| compound | space group | case | measured | method | remark | result |
|---|---|---|---|---|---|---|
| zinc-blende InP | F-43m | (110) surface, 10.5 Å film | electron affinity 4.4 eV ((110) face, derived from the photoelectric threshold) | HSE06@PBE | - | electron affinity χ 3.96 eV |
| ZnMgCl4 | P2/m | - | - | PET-MAD-S 1.6+D3(BJ) (machine-learned potential) | - | enthalpy of formation -1.81 eV/atom |
| MgGeN2 | R-3m | (11-20) surface plane, 8.9 Å thick layer | MgGeN2 (Pna21): band gap 4.28 eV (film, optical transmittance) | HSE06@PBE | - | calculated VBM–CBM gap 1.77 eV |
| In2NAs | R3m | (11-20) surface plane, 5.8 Å thick layer | - | DFT-r2SCAN | - | calculated Eg (direct) 0.802 eV |
| In3GaP2As2 | Pm | neutral In-on-Ga antisite, 32-atom cell, from the pure elements | - | MACE-MPA-0 (machine-learned potential) | - | energy of formation 0.07 eV |
| IrCoAl2 | Fm-3m | - | - | RPBE | - | density of states within about 0.2 eV of the Fermi energy 0.395 states/eV per atom; Fermi velocity averaged over the Fermi surface 3.436 10⁵ m/s |
| laitakarite (Bi4Se3) | R-3m | Sb incorporated on the Bi sublattice (Sb_{Bi}) (next to 6 Se), 1 of 16 replaced | - | PBE+D3(BJ) | - | energy of substitution 0.35 eV |
| zinc-blende ZnS | F-43m | (110) surface plane, 11.4 Å thick layer | ionisation energy 7.5 eV ((110) face, photoemission) | DFT (LDA) | - | ionization potential (IP) 6.06 eV |
| NbMnC2 | P63/mmc | - | - | DFT-PBE | - | calculated VBM–CBM gap 0.00 eV |
| Au2Ga3Ba | P-3m1 | - | - | DFT-PBE | - | density of states within about 0.4 eV of the Fermi energy 0.450 states/eV per atom |
| Ti3CN2 | P-3m1 | - | - | DFT-PBEsol | - | elastic stiffness constant C33 531.3 GPa; elastic stiffness constant C44 218.7 GPa; ν (Hill average) 0.213; longitudinal sound velocity vl (polycrystalline) 10.23 km/s; shear sound speed (polycrystalline) 6.182 km/s; θD^el 960.6 K |
| SnHfO4 | P21/m | (100) surface plane, 11.3 Å thick layer | - | TPSS | - | calculated VBM–CBM gap 2.28 eV |
| HgCd5S3Te3 | P3m1 | Bi incorporated on the Te sublattice (Bi_{Te}) (site 2 of 3), 1 of 9 replaced | - | DFT-PBEsol | - | lattice constant a 4.330 Å; c-axis lattice parameter 21.63 Å; ⟨dNN⟩ (dopant site, 4-fold coordination) 2.811 Å; relative variation of the volume per atom 0.235 % |
| rock-salt ZnTe | Fm-3m | - | - | SCAN | doubtful | density of states within about 0.4 eV of the Fermi energy 0.402 states/eV per atom |
| AlBN2 | Pmc21 | (010) surface plane, 5.0 Å thick layer | - | DFT-PBEsol | - | ⟨dNN⟩ 1.635 Å; distance between the top and bottom atomic planes of the slab 3.161 Å; smallest interatomic separation 1.564 Å |
| NiSi | Pmmn | (010) surface, 8.1 Å film | - | vdW-DF2 | doubtful: it includes the strain energy of another functional's geometry | E_surf 1.08 J m⁻² |
| MnV2 | P-3m1 | (0001) surface plane, 7.8 Å thick layer | - | DFT (LDA) | doubtful: it includes the strain energy of another functional's geometry | E_surf 3.24 J m⁻² |
| 1T-NiTe2 | P-3m1 | (11-20) surface plane, 3.9 Å thick layer | NiTe2 (P-3m1): work function 4.5 eV (single crystal, (0001) face, 300 K, low-energy cutoff in two-photon photoemission) | DFT-PBE | - | work function 4.36 eV |
| Al6As5P | P31m | - | - | DFT-PBE | - | bulk modulus B 70 GPa |
| SnGe2SeTe2 | P3m1 | - | - | PET-MAD-S 1.6 (machine-learned potential) | - | shear modulus (VRH average) 20.39 GPa; aggregate Young's modulus Y (VRH) 49.25 GPa; ν (Hill average) 0.207; longitudinal sound velocity vl (polycrystalline) 3.073 km/s; shear sound speed (polycrystalline) 1.867 km/s; θD^el 201.5 K |
| CuAu2 | P-3m1 | (0001) surface plane, 20.1 Å thick layer | - | WC | - | density of states within about 0.2 eV of the Fermi energy 0.293 states/eV per atom |
| Na3As-type Li3P | - | Zn incorporated on the Li sublattice (Zn_{Li}) (9-fold site), (0001)-oriented, in-plane biaxial strain of +2%, 1 of 54 sites doped | - | DFT-r2SCAN | doubtful | net magnetic moment of the simulation cell (spin only) 0.250 Bohr magnetons; largest local magnetic moment (spin contribution) 0.015 Bohr magnetons |
| PdPt3Fe4 | Cmmm | Ni incorporated on the Pt sublattice (Ni_{Pt}) (next to 8 Fe, 2 Pd and 2 Pt), doped with 16.7% nickel | - | PW91 | - | density of states within about 0.4 eV of the Fermi energy 0.760 states/eV per atom; spin polarization around the Fermi energy -46.17 %; net magnetic moment of the simulation cell (spin only) 26.29 Bohr magnetons; largest local magnetic moment (spin contribution) 2.936 Bohr magnetons |
| MoWTa | Fmm2 | - | - | EAM (force field) | - | volume per atom 16.4 Å³/atom |